DFT results

| compound | space group | functional | result | experimental value |
|---|---|---|---|---|
| orthorhombic AgF3 | C2221 | r2SCAN meta-GGA | heat of formation -1.14 eV/atom | - |
| orthorhombic Mg(NH2)Br | C2221 | r2SCAN+rVV10 | energy per unit area required to peel a layer from the bulk 10.1 meV/Å² | - |
| tetragonal LiTlSe2 | I-42d | HSE06 hybrid DFT | computed Eg (direct) 1.64 eV | - |
| orthorhombic WRe3Co2B3 | Amm2 | r2SCAN meta-GGA | cell volume per atom 10.6 A^3/atom | - |
| monoclinic NaHF(BF4) | Cc | r2SCAN meta-GGA | e33,max 0.29 C/m²; largest transverse piezoelectric stress coefficient e31,f of a film clamped in plane 0.31 C/m² | - |
| monoclinic CaRe2O6 | P21/c | r2SCAN meta-GGA | crystallographic density Dx 7.85 g/cm^3; ΔE vs. competing phases 25 meV/atom; atomization energy per atom 5.90 eV/atom; density of states at the Fermi level 0.16 per eV per atom | - |
| tetragonal Sc2Ni2Sn | P4/mbm | r2SCAN, at 300 K with vibrations | equilibrium volume at 300 K (r2SCAN + phonons) 17.05 A^3/atom | volume = 17.00 Å³/atom (diffraction) |
| cubic ZnMoO4 | F-43m | r2SCAN meta-GGA | cell volume per atom 25.5 A^3/atom | ZnMoO4 (P-1): volume = 14.27 Å³/atom (diffraction) |
| cubic V2O5 | I213 | HSE06 hybrid DFT | computed energy band gap 4.38 eV | V2O5 (Pmmn): band gap = 2.3 eV |
| SrMgAu | Pnma | DFT (PBE) | magnetic moment per atom 0.00 μ_B/atom | - |
| triclinic K2HgIn2O5 | P-1 | r2SCAN meta-GGA | magnetic moment per atom 0.00 μ_B/atom | - |
| tetragonal ReRu2B3 | I41md | r2SCAN meta-GGA | heat of formation -0.30 eV/atom | - |
| tetragonal CaAl2S4 | I-4 | DD-RSH-CAM | computed energy band gap 5.93 eV | CaAl2S4 (Fddd): band gap = 4.63 eV (single crystal, 300 K, optical energy gap) |
| tetragonal Ti4TcSi3 | I4/mcm | r2SCAN meta-GGA | heat of formation -0.84 eV/atom | - |
| orthorhombic KMn4AsS3 | Cmmm | r2SCAN meta-GGA | cell volume per atom 22.2 A^3/atom | - |
| tetragonal NaBeBP2 | I-4m2 | r2SCAN meta-GGA | r2SCAN-calculated ε_inf 8.46 | - |
| Sr3Pb2Mn5O15 | R-3 | r2SCAN+U | crystallographic density Dx 5.72 g/cm^3; ΔE vs. competing phases 93 meV/atom | - |
| monoclinic Hg4SiS6 | Cc | r2SCANh | cell volume per atom 23.7 A^3/atom | volume = 22.96 Å³/atom (diffraction) |
| orthorhombic GdThSbO2 | Cmce | r2SCAN meta-GGA | cell volume per atom 20.1 A^3/atom | - |
| tetragonal Li4HgAs2Se8 | P-4 | r2SCAN meta-GGA | crystallographic density Dx 4.48 g/cm^3; ΔE vs. competing phases 34 meV/atom; atomization energy per atom 2.81 eV/atom | - |
| tetragonal LaOsC | P42/mmc | DFT (PBE) | cell volume per atom 19.0 A^3/atom | - |
| cubic Lu2MgS4 | Fd-3m | r2SCAN+rVV10 | heat of formation -2.16 eV/atom | - |
| tetragonal Na2LuBiS4 | I-4m2 | HSE06 with spin-orbit coupling | HSE06 direct–fundamental gap difference including SOC 0.02 eV; SOC-induced band gap narrowing (HSE06) 1.08 eV | - |
| monoclinic KScIr2O6 | C2/m | r2SCAN meta-GGA | computed energy band gap 0.35 eV | - |